Computed values

r²SCAN+U fit to orders predicts that monoclinic KMn$_{2}$O$_{4}$ (P2$_{1}$/m) (transition: Néel) has a Weiss temperature θ from a fit to spin-configuration energies of 21 K, a magnon bandwidth W from a fit to the energies of magnetic configurations of 32 meV and a magnon velocity from energy mapping of 2.0 km s⁻¹. DFT-r2SCAN gives monoclinic CaCuGe$_{2}$O$_{6}$ (C2/c) a ρ of 4.80 g cm⁻³, a decomposition energy ΔE$_{d}$ (compound minus competing phases) of 47 meV per atom and an atomization energy per atom of 5.01 eV per atom. DFT-PBE predicts that orthorhombic K$_{2}$CrSe$_{2}$ (Cmc2$_{1}$) has an atomic volume of 29.7 Å³/atom. DFT-r2SCAN predicts that TiFeH4 (R-3m) has a ρ of 4.47 g cm⁻³, an atomization energy per atom of 3.29 eV per atom and a D(E$_{F}$) of 0.28 per eV per atom. DFT-PBE predicts that GdAuPb (F-43m) has a ρ of 11.32 g cm⁻³, a decomposition energy ΔE$_{d}$ (compound minus competing phases) of -37 meV per atom, an atomization energy per atom of 3.92 eV per atom and a D(E$_{F}$) of 0.11 per eV per atom. r²SCAN+rVV10 gives trigonal CaY$_{2}$I$_{6}$ (P312) an atomic volume of 38.6 Å³/atom. r²SCAN+rVV10 gives triclinic PdPt$_{2}$I$_{6}$ (P$\bar{1}$) an atomic volume of 32.7 Å³/atom. DFT-r2SCAN gives Ca4CoO5 (P3m1) a net magnetization of 0.00 μ_B/atom. DFT-r2SCAN predicts that TiNbS2 (P21/m) has a ΔE$_{f}$ of -1.36 eV per atom. In the lab, Bi2TeSe2 (alloy, R-3m) shows a band gap of 0.25 eV (ARPES at 10-80 K). DFT-HSE06 gives skippenite (Bi2TeSe2) (R-3m) a computed direct band gap of 1.20 eV and a bandgap calculated with spin–orbit coupling (SOC) of 0.18 eV. r²SCAN+rVV10 predicts that (NO2)IrF6 (P2/m) has a ρ of 4.71 g cm⁻³, a decomposition energy ΔE$_{d}$ (compound minus competing phases) of -51 meV per atom and an atomization energy per atom of 3.61 eV per atom. DFT-r2SCAN gives tetragonal Na$_{4}$CoS$_{4}$ (P$\bar{4}$2$_{1}$c) a ΔE$_{f}$ of -0.90 eV per atom. G₀W₀@r²SCAN (with r²SCAN's spin-orbit coupling added) gives NaLuO2 (I41/amd) a computed E$_{g}$^dir (G0W0+SOC) of 6.44 eV and a lowest direct bandgap relative to the fundamental bandgap (one-shot GW with spin-orbit interaction) of 0.00 eV. DFT-r2SCAN gives tetragonal Li$_{2}$OsO$_{4}$ (I4$_{1}$md) a ρ of 6.85 g cm⁻³, a decomposition energy ΔE$_{d}$ (compound minus competing phases) of 44 meV per atom and an atomization energy per atom of 4.83 eV per atom. r²SCAN+rVV10 gives tetragonal BaOs$_{2}$As$_{2}$ (I4/mmm) an atomic volume of 21.3 Å³/atom. DFT-PBE gives tetragonal Eu$_{4}$MnS$_{5}$ (I4/m) a largest local moment of 6.67 μB, a magnetic polarization J of 1.14 T, a Fermi-level spin polarization magnitude of 100 % and an energy by which FM order is favored over the best competing order of -66 meV per magnetic atom. r²SCAN+rVV10 predicts that orthorhombic diuranium pentoxide (U$_{2}$O$_{5}$) (Pbam) has a largest local moment of 0.88 μB, a magnetic polarization J of 0.00 T and an energy by which FM order is favored over the best competing order of -12.4 meV per magnetic atom. DFT-r2SCAN gives monoclinic niobium(III) oxide (Nb$_{2}$O$_{3}$) (C2/c) a ΔE$_{f}$ of -2.43 eV per atom. RPBE against the same mixture predicts that rhombohedral nickel(III) hydroxide (Ni(OH)$_{3}$) (R3) (compare: mixture) has an energy above the competing-phase mixture (RPBE) of -16 meV per atom. DFT-r2SCAN gives tetragonal divanadium hydride (V$_{2}$H) (P4$_{2}$/nmc) a net magnetization of 0.00 μ_B/atom. DFT-PBE predicts that tetragonal SrLaCu$_{2}$O$_{4}$ (I4/mmm) has a ΔE$_{f}$ of -1.94 eV per atom. the free ion's multiplets gives Al<sub>2</sub>SmLa<sub>3</sub> (Pmc2<sub>1</sub>) a 300 K effective moment of the f-block ion in the free-ion limit of 1.6 μB. DFT-r2SCAN predicts that Lu2O2Se (P-3m1) has a ΔE$_{f}$ of -3.33 eV per atom. HSEsol predicts that Cs2Pt3Se5 (R-3m) has a computed direct band gap of 2.09 eV, a ρ of 6.84 g cm⁻³ and a decomposition energy ΔE$_{d}$ (compound minus competing phases) of 90 meV per atom.